Crystal	Symmetry	System	Functional	Remark	Result	observed
monoclinic Pt$_{2}$Ni$_{2}$SiGe$_{3}$	Pm, no. 6	+0.5% uniaxial strain parallel to [001]	DFT (PBE)	-	volume 15.2 Å³ per atom	-
monoclinic GaAl$_{2}$BAs$_{4}$	Cm, no. 8	-	HSE06@PBE	-	calculated smallest direct gap 1.234 eV	-
cubic K3Sb	Fm-3m	at 4 GPa	DFT (PBE)	-	volume 32.2 Å³ per atom	K3Sb (Fm-3m) at ambient pressure: volume 38.29 Å³/atom (diffraction)
Co2FeAl	Fm-3m	+1% uniaxial strain along [001]	DFT (PBE)	-	density 7.138 g/cm³; mean distance to the nearest neighbour 2.475 Å; shortest distance from Co to its first shell of neighbours 2.475 Å; longest distance from Co to its first shell of neighbours 2.475 Å; mean transverse strain -0.365 %	-
Ge2C3	R-3m	-	GFN1-xTB (tight binding)	-	density of states within about 0.2 eV of the Fermi level 0.199 states/eV per atom	-
cubic Laves phase SrPd$_{2}$	Fd$\bar{3}$m, no. 227	-	DFT (PBE)	without LO-TO splitting	highest zone-center phonon 210 cm⁻¹	-
CuZr	Cm	-	DFT (PBEsol)	-	shortest distance from Zr to its first shell of neighbours 2.674 Å; longest distance from Zr to its first shell of neighbours 3.271 Å	-
rhombohedral Ru$_{4}$Ge$_{3}$C	R3, no. 146	+1.5% uniaxial strain parallel to [0001]	HSE06@PBE	doubtful: the step to a band edge, which was taken from another method's bands, may not hold here	calculated band gap 0.41 eV	-
CaPbZr2O6	Pmm2	-	DFT (r2SCAN)	doubtful	electron effective mass 0.86 electron masses	-
orthorhombic HfVO$_{4}$	Cmmm, no. 65	under biaxial strain of +1.5% in the (001) plane	DFT (PBEsol)	-	lattice constant a 6.625 Å; lattice constant b 6.688 Å; lattice constant c 3.044 Å; density 7.226 g/cm³; mean distance to the nearest neighbour 1.965 Å; shortest distance from V to its first shell of neighbours 1.942 Å	-
tetragonal HfSnO$_{4}$	P$\bar{4}$m2, no. 115	under 3 GPa	DFT (PBE)	-	hole mass (harmonic mean over directions) 1.761 m_e	-
WSnC2	P3m1	-	DFT (PBE)	-	density 9.136 g/cm³; mean distance to the nearest neighbour 2.062 Å; lattice constant a 3.372 Å; lattice constant c 6.029 Å; mean distance from the Sn site to its 4 nearest neighbours 2.213 Å	-
vanadium(IV) telluride	-	ultrathin sheet	DFT (PBEsol)	doubtful	magnetic moment 0.18 μB per atom	-
tetragonal copper zinc tin sulfide	I$\bar{4}$2m, no. 121	-	DFT (r2SCAN)	-	volume 19.8 Å³ per atom	Cu2ZnSnS4 (I-4): volume 20.02 Å³/atom (293 K, diffraction)
AsSbSTe$_{2}$	-	ultrathin sheet, under an in-plane biaxial strain of +1.6%	DFT (PBE)	doubtful	ionization energy 5.95 eV	-
beta-tridymite silicon dioxide	P6$_{3}$/mmc, no. 194	-	PBE0@PBE	-	calculated smallest direct gap 7.841 eV	SiO2 (P42/mnm): optical gap 8.75 eV (single crystal, 290 K, optical absorption threshold)
tetragonal Li$_{2}$MnCoP$_{2}$	P$\bar{4}$m2, no. 115	+1% (001) biaxial strain, out-of-plane dimension fixed	DFT (PBEsol)	-	density of states within about 0.2 eV of the Fermi level 0.529 states/eV per atom; energy relative to the unstrained cell 1.777 meV/atom; mean in-plane stress, positive in tension 2.111 GPa	-
2H-WSe2	P63/mmc	+1.5% shear strain between [1-100] and [0001]	DFT (r2SCAN)	-	calculated band gap 0.98 eV	WSe2 (P63/mmc): band gap 1.2 eV (n-type)
cubic ordered MgTe$_{0.25}$Se$_{0.75}$	P$\bar{4}$3m, no. 215	-	DFT (PBE)	-	volume 28.6 Å³ per atom	-
trigonal ordered InP$_{0.5}$Sb$_{0.5}$	P3m1, no. 156	+1% uniaxial strain parallel to [0001]	B3LYP	doubtful: the k-mesh, or the interpolation on it, may be too coarse	calculated band gap 0.53 eV	-
rhombohedral ordered In$_{0.5}$Al$_{1.5}$O$_{3}$	R32, no. 155	under biaxial strain of +1% in the (0001) plane	PET-OMAD-S+D3(BJ) (machine-learned potential)	-	energy relative to the unstrained cell 2.907 meV/atom; mean in-plane stress, positive in tension 4.803 GPa	-
ZrTiSnSe$_{6}$	-	ultrathin sheet, under an in-plane biaxial strain of +1.2%	hybrid DFT (HSE06)	-	electron affinity 5.27 eV	-
wurtzite GaN	P63mc	-	DFT-LDA	-	volume 11.2 Å³ per atom	volume 11.52 Å³/atom (diffraction)
monoclinic Zr$_{6}$TiGeO$_{16}$	C2, no. 5	-	r2SCAN+rVV10	-	calculated smallest direct gap 4.084 eV	-